Computed values

[HSE] Mg3BN3 (P4/mmm), Ga_B defect, 1 in 8 (remark: doubtful): calculated maximum gap around the Fermi energy = 1.016 eV
[DD-PBE0] Cs2Ag2TiS4 (cesium silver titanium sulfide) (P4_2/mcm): calculated maximum gap around the Fermi energy = 2.957 eV, calculated HOMO-LUMO energy gap ΔE_HL = 2.957 eV [expt.: band gap 2.44 eV (optical absorption)]
[B3LYP] MnGeO3 (C2/c), Ga substituting for Ge, 1 in 8 (remark: not the ground state): calculated maximum gap around the Fermi energy = 1.054 eV, calculated HOMO-LUMO energy gap ΔE_HL = 1.051 eV, total spin moment per cell = 39 Bohr magnetons, largest atomic spin magnetic moment = 4.385 Bohr magnetons
[DD-RSH-CAM] ordered Hf0.6Zr0.4SSe (P3m1), neutral S_Se defect (site 1 of 5), 45-atom cell: calculated maximum gap around the Fermi energy = 1.356 eV, calculated HOMO-LUMO energy gap ΔE_HL = 1.356 eV